Hf3Nb4C3N4 (Cm), -1% uniaxial strain along [010]; DFT-r2SCAN; volume: 11.3 Å³/atom
Ge3Sc2Se3Te3 (C2/m), ε_[001] = +1.6%, uniaxial; DFT-PBE; energy relative to the unstrained cell: 1.349 meV/atom; uniaxial stress, positive in tension: 1.030 GPa
FeIrMn2 (Fm-3m); MS2; calculated band gap: 0.00 eV
PbVO4 (I41/amd); DFT-PBE; density: 6.086 g/cm³; mean distance to the nearest neighbour: 1.842 Å; lattice constant a: 7.333 Å; lattice constant c: 6.538 Å; mean distance from the Pb site to its 8 nearest neighbours: 2.469 Å
MnP-type IrSi, 10 GPa; MS2; density of states within about 0.2 eV of the Fermi level: 0.343 states/eV per atom
RbMgFeF6 (Imma); DFT-r2SCAN; magnetic moment: 0.00 μB/atom
ordered Zr0.25Hf0.75Si (Pmm2), at the lattice parameters of ZrTi3Si4; PW91; density of states within about 0.2 eV of the Fermi level: 0.423 states/eV per atom
HfReS2Se2 (P-6m2); rev-vdW-DF2; lattice constant a: 3.442 Å; lattice constant c: 12.36 Å; density: 7.684 g/cm³; mean distance to the nearest neighbour: 2.540 Å; shortest distance from Se to its first shell of neighbours: 2.640 Å; longest distance from Se to its first shell of neighbours: 2.640 Å
VMoN2 (P63/mmc), +1.6% biaxial strain in the (0001) plane; DFT-PBE; density of states within about 0.2 eV of the Fermi level: 0.330 states/eV per atom; energy relative to the unstrained cell: 9.995 meV/atom; mean in-plane stress, positive in tension: 10.53 GPa
YAlN2 (R-3m); DFT-PBE; elastic constant C13: 86.54 GPa; elastic constant C33: 403.9 GPa; elastic constant C44: 97.81 GPa
zinc-blende GaP, ε_[110] = -2%, uniaxial; PW91; electron effective mass: 0.31 m_e [measured: GaP (F-43m): electron mass = 0.25 m_e (n-type, cyclotron mass, B along [100], pulsed-field cyclotron resonance)]
ordered Sc0.5In0.5N (P3m1), biaxially strained by +3.6% in the (0001) plane; DFT-PBE; strain normal to the (0001) plane: -5.467 %
LuAuGe (P63mc), ε_[0001] = -1%, uniaxial; optB88-vdW; calculated band gap: 0.00 eV
In7GaAs6Sb2 (Pm), -0.8% biaxial strain in the (100) plane; PET-OMat-S (machine-learned potential); volume: 30.2 Å³/atom
Cd3HgS3Se (P3m1); PET-OMat-S (machine-learned potential); bulk modulus: 50 GPa
CaCdO2 (P4/mmm), biaxially strained by +3.6% in the (001) plane; DFT-PBE; lowest optical phonon at the zone centre (negative if imaginary): 104.1 cm⁻¹
ZrNbMn (Imma); DFT-PBE; density of states within about 0.2 eV of the Fermi level: 0.879 states/eV per atom; spin polarisation near the Fermi level: 11.69 %; largest spin moment on one atom: 0.512 μB
BaCaTi2O6 (P4mm); DFT-PBE (remark: doubtful); elastic constant C44: 32.05 GPa; hole mass (harmonic mean over directions): 1.587 m_e
B2 MnHg; DFT-PBE; volume: 18.1 Å³/atom [measured: volume = 18.38 Å³/atom (diffraction)]
In2O3 (C2/m); DFT (LDA) (remark: doubtful: it includes the strain energy of another functional's geometry); energy relative to the Ia-3 structure: 77.53 meV/atom
normal spinel ZnFe2O4, spin-paired calculation; DFT-PBEsol; lattice constant a: 8.078 Å; density: 6.074 g/cm³; mean distance to the nearest neighbour: 1.920 Å [measured: ZnFe2O4 (Fd-3m): a = 8.441 Å; ZnFe2O4 (franklinite, spinel, Fd-3m): density = 5.32 g/cm³ (specific gravity of mineral)]
NaLaHf2O6 (P4/mmm); DFT-PBEsol; volume: 13.4 Å³/atom
Sn2Bi2Te5 (R3m); PET-OMAD-S (machine-learned potential) (remark: doubtful: it includes the strain energy of another functional's geometry); formation energy: -0.23 eV/atom
Sb4SSe3I4 (Pm); DFT (LDA) (remark: doubtful: it includes the strain energy of another functional's geometry); formation energy: -0.50 eV/atom
MoRu (P4/mmm); PW91 (remark: without LO-TO splitting); highest zone-center phonon: 199 cm-1
ferroelectric LiNbO3 (R3c), ε_[11-20] = +1%, uniaxial; PET-MAD-S 1.6+D3(BJ) (machine-learned potential); volume: 10.4 Å³/atom [measured: unstrained LiNbO3 (R3c): volume = 10.61 Å³/atom (293 K, diffraction)]
In4AlP5 (Imm2), at 6 GPa; DFT-PBEsol; hole mass (harmonic mean over directions): 0.208 m_e
C2Si3 (Imm2); DFT-r2SCAN; density: 3.029 g/cm³; mean distance to the nearest neighbour: 1.939 Å; lattice constant a: 2.998 Å; lattice constant b: 3.107 Å; lattice constant c: 25.49 Å; mean distance from the C site to its 4 nearest neighbours: 1.851 Å
NbVMoO8 (Cm); LDA+U; calculated smallest direct gap: 1.522 eV
Y2Te2S, 2D form, at the lattice parameters of Bi2Te2S; PBE+rVV10L; electron affinity: 4.93 eV
MgCoO2 (Pmn21), biaxially strained by +1% in the (010) plane; DFT-PBEsol; volume: 11.7 Å³/atom
CsNbO3 (R3m); DFT-PBE; lowest optical phonon at the zone centre (negative if imaginary): 137.9 cm⁻¹